Computed values

Formula & Space group & System & Theory & Remark & Result & lab value \\
\hline
B2 LuCd & - & - & LDA+SOC & - & electronic DOS in a window of about ±0.2 eV centered on the Fermi energy 0.840 states/eV per atom; mean magnitude of the group velocity on the Fermi surface 4.203 10⁵ m/s & - \\
orthorhombic BaGe & Cmcm & lattice fixed to that of BaSi & GGA-PBEsol & - & electronic DOS in a window of about ±0.2 eV centered on the Fermi energy 0.371 states/eV per atom & - \\
hexagonal W$_{2}$VN$_{3}$ & P$\bar{6}$m2 & lattice fixed to that of Nb$_{2}$VN$_{3}$ & GGA-PBEsol & - & electronic DOS in a window of about ±0.2 eV centered on the Fermi energy 0.516 states/eV per atom; isotropically averaged Drude plasma energy 5.808 eV; ħω_p,ab 5.751 eV; Drude plasma energy ħω_p along the c axis 5.921 eV; direction-averaged ρλ 7.375 10⁻¹⁶ Ω m²; bulk resistivity × MFP, basal plane 7.556 10⁻¹⁶ Ω m² & - \\
tetragonal SrCd$_{2}$Si$_{2}$ & I4/mmm & - & GGA-PBEsol & - & electronic DOS in a window of about ±0.2 eV centered on the Fermi energy 0.308 states/eV per atom; isotropic shear modulus μ (Hill approximation) 28.25 GPa; E$_{VRH}$ 73.48 GPa; c$_{11}$ 100.6 GPa; c$_{12}$ 32.43 GPa; c$_{13}$ 48.56 GPa & - \\
CsCl-type ScAg & - & under 7.5 GPa & GGA-PBEsol & - & electronic DOS in a window of about ±0.2 eV centered on the Fermi energy 0.812 states/eV per atom; mean magnitude of the group velocity on the Fermi surface 4.563 10⁵ m/s; isotropically averaged Drude plasma energy 5.256 eV; direction-averaged ρλ 9.391 10⁻¹⁶ Ω m² & - \\
tetragonal TiAl & I4$_{1}$/amd & - & rev-vdW-DF2 & doubtful: the average over energy may be far from the value at the Fermi level itself, and can even change the other way & electronic DOS in a window of about ±0.2 eV centered on the Fermi energy 0.609 states/eV per atom & - \\
Ag & Fm-3m & at 3 GPa & WC & - & electronic DOS in a window of about ±0.2 eV centered on the Fermi energy 0.260 states/eV per atom; mean magnitude of the group velocity on the Fermi surface 14.23 10⁵ m/s & - \\
A15 Nb$_{3}$Ga & Pm$\bar{3}$n & - & PBE+rVV10L & - & electronic DOS in a window of about ±0.2 eV centered on the Fermi energy 1.533 states/eV per atom & - \\
tetragonal TiH$_{2}$ & - & - & AM05 & - & electronic DOS in a window of about ±0.2 eV centered on the Fermi energy 0.381 states/eV per atom & - \\
TiTaC2 & R-3m & - & WC & - & electronic DOS in a window of about ±0.2 eV centered on the Fermi energy 0.295 states/eV per atom; mean magnitude of the group velocity on the Fermi surface 6.793 10⁵ m/s & - \\
cubic Mg$_{2}$Sn & - & under 0.5 GPa & LAK & - & electronic DOS in a window of about ±0.2 eV centered on the Fermi energy 0.059 states/eV per atom & - \\
rhombohedral VNbCN & R3m & - & DFT-LDA & - & electronic DOS in a window of about ±0.2 eV centered on the Fermi energy 0.422 states/eV per atom; mean magnitude of the group velocity on the Fermi surface 4.682 10⁵ m/s & - \\
AlB2-type VB$_{2}$ & P6/mmm & -0.75% uniaxial deformation along [11$\bar{2}$0] & GGA-PBEsol & - & electronic DOS in a window of about ±0.2 eV centered on the Fermi energy 0.391 states/eV per atom; mean magnitude of the group velocity on the Fermi surface 5.040 10⁵ m/s; isotropically averaged Drude plasma energy 6.215 eV; direction-averaged ρλ 6.967 10⁻¹⁶ Ω m²; energy relative to the unstrained structure 0.863 meV per atom; uniaxial tensile stress (negative in compression) -4.988 GPa & - \\
cubic Pd & Fm$\bar{3}$m & biaxially strained by +2.25% in the (001) plane, cell otherwise fixed & GGA-PBE & - & electronic DOS in a window of about ±0.2 eV centered on the Fermi energy 2.224 states/eV per atom; mean magnitude of the group velocity on the Fermi surface 2.785 10⁵ m/s; isotropically averaged Drude plasma energy 7.107 eV; ħω_p,ab 7.104 eV; Drude plasma energy ħω_p along the c axis 7.113 eV; direction-averaged ρλ 4.241 10⁻¹⁶ Ω m² & unstrained Pd (Fm-3m): plasma energy 6.5 eV (crystalline, Drude range up to 0.16 eV, damping 0.16 eV, optical), plasma energy 5.46 eV (Drude fit by eye to infrared optical constants) \\
orthorhombic NiB & Cmcm & +3% equibiaxial strain in (001) & GGA-PBEsol & - & electronic DOS in a window of about ±0.2 eV centered on the Fermi energy 0.302 states/eV per atom; mean magnitude of the group velocity on the Fermi surface 4.335 10⁵ m/s; isotropically averaged Drude plasma energy 4.818 eV; direction-averaged ρλ 10.93 10⁻¹⁶ Ω m²; energy relative to the unstrained structure 18.65 meV per atom; average in-plane stress (σ$_{xx}$ + σ$_{yy}$)/2 (tensile > 0) 12.18 GPa & - \\
cubic K & Im$\bar{3}$m & under 1 GPa & PBE+D3(BJ) & - & electronic DOS in a window of about ±0.2 eV centered on the Fermi energy 0.690 states/eV per atom; mean magnitude of the group velocity on the Fermi surface 8.315 10⁵ m/s; isotropically averaged Drude plasma energy 4.536 eV; direction-averaged ρλ 19.10 10⁻¹⁶ Ω m² & K (Im-3m) at ambient pressure: plasma energy 3.94 eV (from optical plasma edge, core polarisation neglected) \\